Simulation summary

Mg7Si4O16H2 [C2, #5]; LDA; formation energy: -2.95 eV/atom
Bi2Fe4O9 [Pbam]; MS2; formation energy: -1.32 eV/atom
ZnCs2Ge3Se8 [P2_12_12_1, #19]; r²SCAN+rVV10; formation energy: -0.76 eV/atom
Ni3B [Pnma]; BEEF-vdW, with its ensemble's spread; formation energy: -0.23 eV/atom [experiment: formation enthalpy -88.9 kJ/mol (orthorhombic, 298 K)]
α-BiB3O6 [C2]; r²SCAN; formation energy: -2.29 eV/atom
chromium(III) oxide chloride (CrOCl) [Pmmn, #59]; optB88-vdW; formation energy: -1.83 eV/atom [experiment: formation enthalpy -139 kcal/mol]
mullite-type PbAlO4B; r²SCAN; formation energy: -2.53 eV/atom
lithium magnesium vanadium oxide (LiMgVO4) [Cmcm, #63]; LDA; formation energy: -2.80 eV/atom
Bi2Mo2O9 [P21/c]; LAK; formation energy: -1.95 eV/atom
FeK2Ge3Se8 [P2_1, #4]; MS2; formation energy: -0.59 eV/atom
chalcopyrite CdGeAs2 [I-42d]; r²SCANh; formation energy: -0.16 eV/atom [experiment: formation enthalpy -64.8 kJ/mol]
barium gadolinium zinc oxide (BaGd2ZnO5) [Pnma, #62]; LDA; formation energy: -3.18 eV/atom
BiTl2P2S7 [C2/c, #15]; vdW-DF3-opt2; formation energy: -0.41 eV/atom
rock-salt magnesia; optB86b-vdW; formation energy: -2.91 eV/atom [experiment: formation enthalpy -143.9 kcal/mol (rock salt)]
beta-uranyl oxide; PBE+D3; formation energy: -2.92 eV/atom [experiment: formation enthalpy -292.6 kcal/mol (β, 298 K, solution calorimetry)]
Fe3Al2Si4 [Cmcm]; PET-OMat (a learned potential that was trained on PBE), at its own relaxed structure and not DFT's; formation energy: -0.42 eV/atom
Ti2GeC MAX phase; optB86b-vdW; formation energy: -0.89 eV/atom
pyrite-type zinc disulfide; revPBE+D3; formation energy: -0.49 eV/atom
NaCl-type indium(II) telluride; vdW-DF2; formation energy: -0.32 eV/atom [experiment: InTe (I4/mcm): formation enthalpy -71.2 kJ/mol (298.15 K, direct synthesis in a calorimetric bomb)]
YGa2 [P6/mmm]; LDA; formation energy: -0.75 eV/atom [experiment: formation enthalpy -204.3 kJ/mol (powder, high-temperature direct synthesis calorimetry)]
B19 PdTi [Pmma, #51]; r²SCAN+D4; formation energy: -0.55 eV/atom
tetragonal TlS [I4/mcm]; r²SCAN-L; formation energy: -0.34 eV/atom [experiment: formation enthalpy -0.2732 eV/atom (298 K)]
BaNaP3O9 [P2_12_12_1, #19]; r²SCAN+D3; formation energy: -2.65 eV/atom
Li(H2SeO3)(HSeO3) [Pc]; BLYP (remark: it relaxed far from the starting structure); formation energy: -1.01 eV/atom [experiment: formation enthalpy -1371.7 kJ/mol, or -1.1847 eV/atom (single crystal, 298.15 K, solution calorimetry)]
disodium hexatitanate (Na2Ti6O13) [C2/m, #12]; PBE+D3; formation energy: -2.92 eV/atom [experiment: formation enthalpy -6320 kJ/mol, or -3.12 eV/atom (powder, 298.15 K, hydrofluoric acid solution calorimetry)]
K2ReH9 [P-62m]; RPBE; formation energy: -0.20 eV/atom
Be4Si2O7(OH)2 [Cmc21]; LAK; formation energy: -2.66 eV/atom
pyrochlore yttrium dititanate; B3LYP; formation energy: -3.68 eV/atom [experiment: formation enthalpy -3874 kJ/mol, or -3.65 eV/atom (298 K)]
PbB4O7 [Pmn21]; GGA-PBE; formation energy: -2.22 eV/atom [experiment: formation enthalpy -2858 kJ/mol, or -2.468 eV/atom (298 K)]
cotunnite-type SrH2 [Pnma]; PET-OMat (a learned potential that was trained on PBE), at its own relaxed structure and not DFT's; formation energy: -0.54 eV/atom [experiment: formation enthalpy -176 kJ/mol (298 K, calorimetry)]
BaPdI4O12 [P1, #1]; B3LYP; formation energy: -0.62 eV/atom
cubic Laves phase Rh2Ho; HSE06+D3; formation energy: -0.91 eV/atom